DFT results

According to r²SCAN, TiSi in P63/mmc has a calculated energy band gap of 0.00 eV. Measurements on TiSi (Pnma) find a band gap of 0 eV (metallic, no gap). At the r²SCAN+U level, RhGa7Sc8F48 in R-3 (without spin polarization) shows a formation enthalpy of -3.53 eV/atom. According to a Pourbaix diagram (r²SCAN, with tabulated energies of ions and oxides), Hf4AlN3 in P63/mmc (pH: 7) has a Gibbs free energy relative to the stable Pourbaix phases at 1.23 V and pH 7 of 5.51 eV/atom, a fraction of non-O, non-H atoms dissolved or released as gas at pH 7 and 1.23 V of 38 % and a PBR based on oxygen-containing solid products (pH 7, 1.23 V) of 1.7. At the r²SCAN level, Zr3H in P6322 (without spin polarization) shows a calculated energy band gap of 0.00 eV. At the r²SCAN level, Zn3MgSe4 in P-43m shows an average volume per atom of 23.6 A^3/atom. According to optB86b-vdW, Tl2SiS3 in P-1 has a crystallographic density Dx of 5.65 g/cm3 and a decomposition energy ΔEd (compound minus competing phases) of -14 meV per atom. As measured, Tl2SiS3 (P-1) has a density of 5.57 g/cm³ (triclinic, calculated from lattice parameters, X-ray). According to PBEsol, Al2FeZr6 in P-62m has a B0 of 111 GPa. According to r²SCAN, inverse spinel Ga2MgO4 in Imma has a B0 of 197 GPa. Experimentally, Ga2MgO4 (spinel, Fd-3m) has a bulk modulus of 192 GPa (single crystal, 298 K, calculated from measured stiffnesses). At the an estimate of Ce³⁺'s light (r²SCAN+U ΔSCF and a learned potential's force constants) level, TlLaP2S6 in P21/c shows an estimated Ce³⁺ Stokes shift of 0.20 eV and an estimated FWHM of each of the two Ce³⁺ emission bands at 300 K of 176 meV. At the r²SCAN level, the Ni2Co(013) surface in Immm shows an E_vac − EF of 4.94 eV. At the r²SCAN level, V3Ga2O8 in P63mc shows an elastic shear modulus of 89 GPa and a tensile modulus of 231 GPa. At the r²SCAN+U, scaled to measurement level, Ga2Ca2O5 in Ima2 shows a Mn²⁺ emission energy (r2SCAN+U) of 1.86 eV. According to r²SCAN, Sn5La4Si2 in P2/m has a crystallographic density Dx of 6.48 g/cm3, a decomposition energy ΔEd (compound minus competing phases) of 27 meV per atom, a cohesive energy of 4.51 eV/atom and a DOS at EF of 0.37 per eV per atom. At the r²SCAN level, Rh5Sr6O15 in R32 shows a maximum local moment m_max of 0.49 μB, a magnetisation μ0M of 0.00 T and an energetic preference for ferromagnetism over the lowest-lying alternative ordering of -9 meV per magnetic atom. At the r²SCAN level, the Sn4Ag4Er3(121) surface in Immm (remark: on (121), N next to Er, H to Er and Sn) shows a NH3 dissociation barrier relative to the adsorbed molecule at the r2SCAN level of 1.28 eV, a final-state energy for NH3 dissociation onto adjacent sites (r2SCAN) of -0.33 eV and a transition-state (TS) energy for NH3 splitting at the r2SCAN level of -0.066 eV. At the r²SCAN level, the (102) surface of CuAgAu2 in P4/mmm shows a surface energy γ of 1.01 J/m^2. According to HSE06, chalcopyrite CdSiAs2 has a calculated minimum direct band gap of 1.43 eV, a calculated Eg^SOC of 1.38 eV, a crystallographic density Dx of 5.03 g/cm3 and a decomposition energy ΔEd (compound minus competing phases) of -42 meV per atom. Experiment gives CdSiAs2 (I-42d) a band gap of 1.6 eV, a band gap of 1.55 eV (chalcopyrite) and a density of 5.12 g/cm³ (chalcopyrite, X-ray density, X-ray diffraction). At the r²SCAN+U level, Ba7La16Cu4Pt4VO40 in C2 shows a formation enthalpy of -2.91 eV/atom. According to r²SCAN, Au3Ti in Pmmn has a formation enthalpy of -0.36 eV/atom. According to r²SCAN+rVV10, NdSe2 in P21/c has a B0 of 74 GPa. According to r²SCAN, the InCa3O(100) surface in Pm-3m has a surface energy γ of 0.79 J/m^2. At the HSE06 level, CdLa2O4 in Fd-3m shows an average volume per atom of 18.1 A^3/atom. According to r²SCAN+rVV10, the Pt6CaKB2(10-12) surface in P6/mmm has a surface energy γ of 1.45 J/m^2. According to HSEsol, Mg8Cd23SiSe32 in P-42m has an average volume per atom of 27.4 A^3/atom. According to r²SCAN+rVV10, inverse perovskite InLa3N has a crystallographic density Dx of 6.76 g/cm3, a decomposition energy ΔEd (compound minus competing phases) of -75 meV per atom, a cohesive energy of 5.09 eV/atom and a DOS at EF of 0.44 per eV per atom. In the lab, it shows a density of 6.821 g/cm³ (cubic, calculated from X-ray lattice parameter). At the HSE06+D3 level, In12Y11PrS36 in Pm shows a crystallographic density Dx of 3.83 g/cm3 and a decomposition energy ΔEd (compound minus competing phases) of 126 meV per atom. At the r²SCAN level, Li2BaTe2 in P-3m1 shows an ion-clamped dielectric constant (r²SCAN) of 5.03. According to r²SCAN, InNb6Ta in Pm-3 has an elongation ratio of the Wulff shape of 1, an equilibrium morphology flatness of 1, a Wulff area fraction of the main facet family of 37.8 %, an average surface energy γ_avg of the Wulff particle of 2.37 J/m^2, a formation energy at a particle size of 5 nm of 0.270 eV/atom and a Wulff shape sphericity Ψ of 0.98. At the r²SCAN level, AlTi53C27N27 in P1 shows a formation enthalpy of -1.48 eV/atom. According to r²SCAN, Al5Ti2Hf in I4/mmm has an elongation ratio of the Wulff shape of 1.04, an equilibrium morphology flatness of 1, an average surface energy γ_avg of the Wulff particle of 1.81 J/m^2, a formation energy at a particle size of 5 nm of -0.227 eV/atom and a Wulff shape sphericity Ψ of 0.94. According to r²SCAN, the PdSe(210) surface in P42/m has a r2SCAN molecular adsorption energy of H2O of -0.70 eV. At the r²SCAN level, GaSc3O6 in Ia-3 (without spin polarization) shows a crystallographic density Dx of 4.38 g/cm3 and a cohesive energy of 6.57 eV/atom.